At the vdW-DF-C09 level, Au1 Ga1 La1 [#194] shows a heat of formation of -0.76 eV/atom.
According to PBEsol, Al1 Ga2 N1 P2 [#8] has an electron effective mass m* of 0.13 m_e.
According to PBEsol, Nb [#229] has a bulk modulus of 184 GPa. Experiment gives it a bulk modulus of 170.3 GPa (bcc).
At the PBEsol level, fluorite-type PtGa₂ (under biaxial strain of -1% in the (110) plane) shows a volume per atom of 17.2 Å^3/atom. Experimentally, unstrained PtGa2 (Fm-3m) has a volume of 17.21 Å³/atom (diffraction).
According to PBEsol, Hf1 Li1 Pd2 [#225] has a N(E) within ~0.2 eV of E_F of 0.603 states/eV per atom, a mean carrier speed at the Fermi energy of 5.915 10⁵ m/s, a Voigt–Reuss–Hill shear modulus of 12.01 GPa, a Young's modulus (Voigt–Reuss–Hill average) of 34.99 GPa, a second-order elastic constant C11 of 133.3 GPa and a second-order elastic constant C12 of 132.1 GPa.
According to PET-OMAD-S (machine-learned potential), GaAlSb2 [P-4m2] (remark: without LO-TO splitting) has a highest Γ-point phonon frequency of 323 cm⁻¹.
At the r2SCAN level, Br1 Cs1 [#221] (same cell size and shape as CsCl) shows a Voigt–Reuss–Hill shear modulus of 15.44 GPa, a Young's modulus (Voigt–Reuss–Hill average) of 39.49 GPa, a second-order elastic constant C11 of 46.23 GPa, a second-order elastic constant C12 of 21.49 GPa and a second-order elastic constant C44 of 17.91 GPa. Measurements on Br1 Cs1 (Pm-3m) find a C11 of 34.4 GPa (at 4.2 K, on a single crystal) and a C12 of 10.3 GPa (at 4.2 K, on a single crystal). Measurements on unstrained Br1 Cs1 (cubic, Pm-3m) find a shear modulus of 8.8 GPa (293 K, polycrystal average from single-crystal data) and a Young's modulus of 23 GPa (293 K, polycrystalline average calculated from single-crystal elastic data).
At the PBEsol level, tetragonal PbTiO₃ (at p = 5 GPa) shows a hole eff. mass (directional harmonic avg.) of 0.433 m_e.
At the RPBE level, C1 Ge1 [#166] (+2.4% [0001] uniaxial strain) shows a volume per atom of 13.1 Å^3/atom.
According to PET-OMat-S (machine-learned potential), Al1 Cu1 Ti1 [#107] has a bulk modulus of 123 GPa.
According to LDA, cubic Laves phase SrPd₂ has a N(E) within ~0.2 eV of E_F of 0.489 states/eV per atom.
According to PBEsol, Cu1 Pt3 [#187] has a theoretical band-gap energy of 0.00 eV.
At the PBEsol level, Ag2 Cu1 Ti1 [#156] (remark: without LO-TO splitting) shows a highest Γ-point phonon frequency of 245 cm⁻¹.
At the r2SCAN level, hcp Li [P63/mmc] shows a N(E) within ~0.2 eV of E_F of 0.455 states/eV per atom, a mean carrier speed at the Fermi energy of 8.451 10⁵ m/s, a Voigt–Reuss–Hill shear modulus of 5.44 GPa, a Young's modulus (Voigt–Reuss–Hill average) of 14.33 GPa, a second-order elastic constant C11 of 21.96 GPa and a second-order elastic constant C12 of 12.99 GPa. In the lab, Li (Im-3m) shows a Young's modulus of 11.8 GPa. In the lab, Li (phase not stated) shows a shear modulus of 4.2 GPa (83 K, low reliability).
According to r2SCAN, kotulskite (PdTe) [#194] has a phonon-limited in-plane resistivity ρ_ab at 300 K of 31.99 micro-ohm cm, a c-axis ρ_e-ph at 300 K of 20.95 micro-ohm cm, a λ_e-ph of 0.744 and an electron mean free path at 300 K of 4.827 nm. As measured, it has a resistivity of 61.7 μΩ cm (NiAs-type hexagonal, single crystal, 300 K, four-probe resistivity) and an electron–phonon coupling constant of 0.7 (polycrystal, by McMillan's formula, McMillan formula from Tc and a Debye temperature of 200 K).
According to PBEsol, Cl4 Cs1 Na3 [#221] has an elastic Debye temperature θ_D of 216.1 K.